- FeNb₂Pt₉ in #123: DFT (r2SCAN) largest spin moment within a sphere 3.46 μB
- CmP5 in P21/m: hybrid DFT (HSE06) calculated band gap 0.6 eV
- CuGa₂Ir₂MgTi₂ in #115: DFT (r2SCAN) energy of formation -0.6 eV per atom
- CoPO4 in Pna21: hybrid DFT (HSE06) sizes of the largest moments within atomic spheres (Co) 2.97 μB, sizes of the largest moments within atomic spheres (O) 0.14 μB [experimental value: CoPO4 (Pnma): ordered moment 3.1 μB (for Co, neutron powder diffraction)]
- K17Fe5O16 in Cm: DFT (r2SCAN) Curie Weiss temperature -604 K
- BiCdHSr in #129: r2SCAN shifted to the HSE06 gap + SOC refractive index at 589 nm (across c) 4.13, refractive index at 589 nm (along c) 4.28
- Ba₂O₆WZr in #139: r2SCAN+U shear modulus 61.3 GPa, Young's modulus 165 GPa, Poisson ratio 0.34, density 7.51 g/cm³, hydrostatic bulk modulus 173 GPa, universal anisotropy index 3.6
- Ga₄Ge₂In₃ in #189: DFT (r2SCAN) unscreened plasma energy of free electrons 6.47 eV, least unscreened plasma energy over polarisations 6.22 eV, lowest plasmon 13.07 eV, plasmonic quality −ε1/ε2 at 633 nm 1.1, sunlight absorbed by an opaque piece 18 %, daylight through a 10 nm film 8 %